MoCu₆ (R3̄, rhombohedral); r2SCAN meta-GGA; net moment 0.08 μB per atom
LiCuMnGeO₄ (I4̄, tetragonal); r2SCAN+U (remark: the magnetic order is undecided); net moment 0.00 μB per atom
Ba₂IrO₅ (Pnma, orthorhombic), (001) face; r2SCAN meta-GGA; surface energy 0.47 J/m²
Fe₆Al₉Ge (P4/nmm, tetragonal); r2SCAN meta-GGA; volume 12.5 Å³ per atom
orthorhombic YVO₃; r2SCAN meta-GGA; density 5.56 g/cm³; energy above competing phases -41 meV/atom; cohesive energy 6.77 eV/atom
NiPdF4 (P2/c); r2SCAN+U; calculated band gap 1.82 eV
NaInSnO4 (P21/c); HSE06 hybrid DFT; net moment 0.00 μB per atom
ZrVZn (P4̄m2, tetragonal); r2SCAN meta-GGA; volume 16.8 Å³ per atom
cobaltic oxide (C2/m, monoclinic); r2SCAN meta-GGA; shear strain at the peak stress 35 %; ideal shear strength of the (001) planes along a 29.1 GPa
PtMoO₅ (Cmcm, orthorhombic); r2SCAN+rVV10; density 7.34 g/cm³; energy above competing phases 160 meV/atom; cohesive energy 5.09 eV/atom
BiGeSbO6 (P312); r2SCAN meta-GGA; volume 12.8 Å³ per atom
Zr₄CrCo₃As₄ (Pm, monoclinic); DFT (PBEsol); largest atomic moment 1.65 μB; magnetisation 0.00 T; size of the spin polarisation at Fermi level 0.00 %; lead of parallel spins over the best other order -7 meV per magnetic atom
Zr₂MoN₃ (Cmcm, orthorhombic); r2SCAN meta-GGA; calculated band gap 0.00 eV
YCrNbO6 (P2/c); r2SCAN+U; density 5.29 g/cm³; energy above competing phases 49 meV/atom
Ti₆VO₁₂ (P1, triclinic), (102̄) face; r2SCAN meta-GGA; surface energy 0.94 J/m²
MnFeAl2 (I4/mmm); r2SCAN meta-GGA; density 5.12 g/cm³; energy above competing phases -7 meV/atom; cohesive energy 4.06 eV/atom; states at Fermi level 0.47 per eV per atom
Mo₃Mn₂Ru₄Zn₂Al (I4/mmm, tetragonal), double counting: fixed, bands: pbesol, kelvin: 600; PBEsol+DMFT at 600 K with a fixed double counting; magnetic ions' share of the states at the poorer edge of the gap by DMFT, taken as 0 if there is no gap or a wide band sets it 0.00 %
Ag₂TiSnO₆ (P1̄, triclinic); r2SCAN+rVV10; density 6.44 g/cm³; energy above competing phases 30 meV/atom; cohesive energy 4.83 eV/atom; states at Fermi level 0.19 per eV per atom
MgGa₂O₂ (C2/m, monoclinic); r2SCAN meta-GGA; energy of formation -1.56 eV per atom
Ti₃Pt₅ (Amm2, orthorhombic); r2SCAN meta-GGA; volume 15.3 Å³ per atom [expt.: Ti3Pt5 (Ibam): volume = 15.21 Å³/atom (diffraction)]
CuHfSnO₅ (P2₁2₁2₁, orthorhombic); r2SCAN+rVV10; calculated least direct gap 1.69 eV
LuRu₂Si₂ (I4/mmm, tetragonal); r2SCAN meta-GGA; bulk modulus 171 GPa
cubic iron germanide; r2SCAN meta-GGA; net moment 0.00 μB per atom [expt.: saturation moment per atom = 0.5 μB (cubic B20)]
CuAu₃Te₄ (P4̄3m, cubic); r2SCAN+rVV10; volume 28.0 Å³ per atom